DFT results

According to LDA, Sn2Au [#225] (remark: doubtful) has a calculated density of 9.914 g/cm3. In the lab, Sn2Au (Pbca) shows a density of 10.168 g/cm³ (296.9 K, specific gravity of alloy at this composition). According to rev-vdW-DF2, In2AlB3P6 [P-6] has a calculated density of 3.182 g/cm3, a mean nearest-neighbor separation of 2.010 angstrom, a cell parameter a of 6.355 angstrom, a unit-cell parameter c of 7.086 angstrom and an average distance from the P site to the atoms in its nearest-neighbour shell of 1.910 angstrom. According to GGA-PBE, Zr3N [#182] has a calculated density of 6.524 g/cm3, a mean nearest-neighbor separation of 2.268 angstrom, a cell parameter a of 5.662 angstrom, a unit-cell parameter c of 5.275 angstrom and a mean bond length between the N site and its 6 nearest neighbours of 2.268 angstrom. According to GGA-PBEsol, Ga3PAsSb [P3m1] has a calculated density of 5.105 g/cm3, a mean nearest-neighbor separation of 2.438 angstrom, a cell parameter a of 4.058 angstrom, a unit-cell parameter c of 9.964 angstrom and a mean bond length between the Ga site and its 4 nearest neighbours of 2.490 angstrom. According to GGA-PBEsol, AgNbO3 [R3c] has a calculated density of 6.884 g/cm3, a mean nearest-neighbor separation of 1.993 angstrom, a cell parameter a of 5.479 angstrom, a unit-cell parameter c of 13.85 angstrom and a mean bond length between the Ag site and its 6 nearest neighbours of 2.544 angstrom. Experiment gives AgNbO3 (phase not stated) a density of 6.8 g/cm³ (theoretical (X-ray) density). According to GGA-PBEsol, Cd3MgSe4 [Cmmm] has a calculated density of 6.414 g/cm3, a mean nearest-neighbor separation of 2.783 angstrom, a cell parameter a of 7.912 angstrom, a b of 11.20 angstrom, a unit-cell parameter c of 3.959 angstrom and a mean bond length between the Mg site and its 2 nearest neighbours of 2.766 angstrom. At the GGA-PBE level, PdFe4 [#139] shows a calculated density of 8.638 g/cm3, a mean nearest-neighbor separation of 2.510 angstrom, a cell parameter a of 2.888 angstrom, a unit-cell parameter c of 15.20 angstrom and a mean bond length between the Fe site and its 12 nearest neighbours of 2.639 angstrom. According to r²SCAN, Ga2B2AsSb3 [Pm] has a calculated density of 5.626 g/cm3, a mean nearest-neighbor separation of 2.348 angstrom, a cell parameter a of 6.827 angstrom, a b of 3.952 angstrom, a unit-cell parameter c of 6.962 angstrom and a β (conventional cell) of 109.1 deg. According to GGA-PBE, MgSrCl4 [#123] has a calculated density of 2.779 g/cm3, a mean nearest-neighbor separation of 2.862 angstrom, a cell parameter a of 4.719 angstrom, a unit-cell parameter c of 6.808 angstrom and a mean bond length between the Cl site and its 9 nearest neighbours of 3.127 angstrom. According to GGA-PBE, GaAs (gallium monoarsenide) has a calculated density of 5.051 g/cm3, a mean nearest-neighbor separation of 2.490 angstrom, a cell parameter a of 5.751 angstrom and a mean bond length between the As site and its 4 nearest neighbours of 2.490 angstrom. Experimentally, it has a density of 5.32 g/cm³ (zincblende, 300 K) and a = 5.653 Å (zincblende, table headed low temperature). At the GGA-PBE level, AlSc7N8 [#12] shows a calculated density of 4.229 g/cm3, a mean nearest-neighbor separation of 2.205 angstrom, a cell parameter a of 10.46 angstrom, a b of 3.158 angstrom, a unit-cell parameter c of 10.95 angstrom and a β (conventional cell) of 99.87 deg. At the GGA-PBE level, SnGe3HfSiP8 [#6] shows a calculated density of 3.841 g/cm3, a mean nearest-neighbor separation of 2.353 angstrom, a cell parameter a of 9.738 angstrom, a b of 3.783 angstrom, a unit-cell parameter c of 10.34 angstrom and a β (conventional cell) of 116.1 deg. At the rev-vdW-DF2 level, PtHf2S4Se2 [#164] shows a calculated density of 7.117 g/cm3, a mean nearest-neighbor separation of 2.524 angstrom, a cell parameter a of 3.634 angstrom, a unit-cell parameter c of 17.10 angstrom and a mean bond length between the Hf site and its 6 nearest neighbours of 2.601 angstrom. At the GGA-PBEsol level, Sn2SbNbO6 [#25] shows a calculated density of 6.123 g/cm3, a mean nearest-neighbor separation of 2.029 angstrom, a cell parameter a of 3.985 angstrom, a b of 5.628 angstrom, a unit-cell parameter c of 6.627 angstrom and a mean bond length between the Sn site and its 6 nearest neighbours of 2.438 angstrom. At the GGA-PBEsol level, Rh3Mo7 [#156] shows a calculated density of 10.92 g/cm3, a mean nearest-neighbor separation of 2.686 angstrom, a cell parameter a of 2.737 angstrom, a unit-cell parameter c of 22.98 angstrom and a mean bond length between the Mo site and its 12 nearest neighbours of 2.783 angstrom. At the GGA-PBEsol level, Pt2FeMn [#123] (remark: not the ground state) shows a calculated density of 15.26 g/cm3, a mean nearest-neighbor separation of 2.662 angstrom, a cell parameter a of 3.850 angstrom, a unit-cell parameter c of 3.677 angstrom and a mean bond length between the Pt site and its 12 nearest neighbours of 2.682 angstrom. At the GGA-PBEsol level, Pt4Co2Fe [#166] shows a calculated density of 16.76 g/cm3, a mean nearest-neighbor separation of 2.606 angstrom, a cell parameter a of 2.689 angstrom, a unit-cell parameter c of 45.31 angstrom and a mean bond length between the Pt site and its 12 nearest neighbours of 2.687 angstrom. According to PBE+D3(BJ), ZrWSSe3 [#156] has a calculated density of 7.086 g/cm3, a mean nearest-neighbor separation of 2.572 angstrom, a cell parameter a of 3.420 angstrom, a unit-cell parameter c of 12.59 angstrom and a mean bond length between the Zr site and its 6 nearest neighbours of 2.648 angstrom. At the LDA level, Zr2Cr2C3Si [#156] shows a calculated density of 6.337 g/cm3, a mean nearest-neighbor separation of 2.168 angstrom, a cell parameter a of 3.121 angstrom, a unit-cell parameter c of 21.78 angstrom and an average distance from the Zr site to the atoms in its nearest-neighbour shell of 2.230 angstrom. According to r²SCAN, MoZrSi2 [#25] has a calculated density of 6.134 g/cm3, a mean nearest-neighbor separation of 2.624 angstrom, a cell parameter a of 3.252 angstrom, a b of 4.069 angstrom, a unit-cell parameter c of 4.979 angstrom and a mean bond length between the Zr site and its 12 nearest neighbours of 2.933 angstrom. According to GGA-PBE, MnFCl [#216] (remark: not the ground state) has a calculated density of 3.674 g/cm3, a mean nearest-neighbor separation of 2.523 angstrom, a cell parameter a of 5.826 angstrom and a mean bond length between the Mn site and its 8 nearest neighbours of 2.523 angstrom. According to rev-vdW-DF2, SiBiI [#156] has a calculated density of 6.657 g/cm3, a mean nearest-neighbor separation of 2.874 angstrom, a cell parameter a of 4.008 angstrom, a unit-cell parameter c of 6.524 angstrom and a mean bond length between the Bi site and its 3 nearest neighbours of 2.745 angstrom. At the GGA-PBE level, Tc2N [P63/mmc] shows a calculated density of 10.31 g/cm3, a mean nearest-neighbor separation of 2.141 angstrom, a cell parameter a of 2.832 angstrom, a unit-cell parameter c of 9.725 angstrom and a mean bond length between the Tc site and its 3 nearest neighbours of 2.141 angstrom. According to GGA-PBEsol, Hf2Si6C7Ge [#156] has a calculated density of 5.634 g/cm3, a mean nearest-neighbor separation of 1.950 angstrom, a cell parameter a of 3.200 angstrom, a unit-cell parameter c of 22.68 angstrom and an average distance from the Hf site to the atoms in its nearest-neighbour shell of 2.082 angstrom. At the GGA-PBE level, Ge3Sn [#10] shows a calculated density of 5.193 g/cm3, a mean nearest-neighbor separation of 2.540 angstrom, a cell parameter a of 6.968 angstrom, a b of 4.222 angstrom, a unit-cell parameter c of 7.318 angstrom and a β (conventional cell) of 90.11 deg. According to GGA-PBE, Zr2W3N5 [R-3m] has a calculated density of 12.11 g/cm3, a mean nearest-neighbor separation of 2.203 angstrom, a cell parameter a of 3.249 angstrom, a unit-cell parameter c of 36.17 angstrom and a mean bond length between the W site and its 6 nearest neighbours of 2.183 angstrom. At the GGA-PBE level, Co8Si3Ge [Pm] (spins alternating (010) planes) shows a calculated density of 8.025 g/cm3 and a mean nearest-neighbor separation of 2.318 angstrom. At the GGA-PBEsol level, SnSi7 [#146] shows a calculated density of 3.394 g/cm3, a mean nearest-neighbor separation of 2.379 angstrom, a cell parameter a of 9.644 angstrom, a unit-cell parameter c of 5.745 angstrom and a mean bond length between the Sn site and its 4 nearest neighbours of 2.611 angstrom. According to GGA-PBE, δ′-niobium(III) nitride has a calculated density of 8.134 g/cm3, a mean nearest-neighbor separation of 2.239 angstrom, a cell parameter a of 2.933 angstrom, a unit-cell parameter c of 5.858 angstrom and a minimum nearest-neighbour distance for Nb of 2.239 angstrom. As measured, it has a = 2.968, c = 5.535 Å (δ', anti-NiAs type, nominal formula, NbNx). As measured, NbN (fcc, Fm-3m) has a density of 8.4 g/cm³ (298 K). According to GGA-PBEsol, spinel manganese gallium oxide has a calculated density of 5.720 g/cm3, a mean nearest-neighbor separation of 2.007 angstrom, a cell parameter a of 8.435 angstrom and a mean bond length between the Ga site and its 6 nearest neighbours of 2.005 angstrom. In experiments on it, a = 8.451 Å (powder diffraction). At the GGA-PBE level, ScGaN2 [R3m] shows a calculated density of 4.467 g/cm3, a mean nearest-neighbor separation of 2.011 angstrom, a cell parameter a of 3.343 angstrom, a unit-cell parameter c of 16.44 angstrom and a mean bond length between the Ga site and its 4 nearest neighbours of 2.018 angstrom. According to PBE+D3(BJ), GaIn3S4 [#156] has a calculated density of 4.490 g/cm3, a mean nearest-neighbor separation of 2.489 angstrom, a cell parameter a of 3.800 angstrom, a unit-cell parameter c of 16.04 angstrom and a mean bond length between the S site and its 3 nearest neighbours of 2.489 angstrom.